Simulation summary

When CaAl2As2 in R-3m, no. 166 is calculated with HSE06, the mean atomic volume is 23.3 Å3/atom.
When Li3H2F in P-3m1, no. 164 is calculated with r2SCAN, the mean atomic volume is 8.0 Å3/atom.
In the lab, unstrained BaSi2 (P-3m1) shows a volume of 25.20 Å³/atom (diffraction). When trigonal BaSi2 in P-3m1 (-1.5% biaxial strain in the (10-10) plane) is calculated with SevenNet-0 (machine-learned potential), the mean atomic volume is 25.5 Å3/atom.
When Ag2CuAuSb2 in P-4m2, no. 115 is calculated with vdW-DF-cx, the mean atomic volume is 20.0 Å3/atom.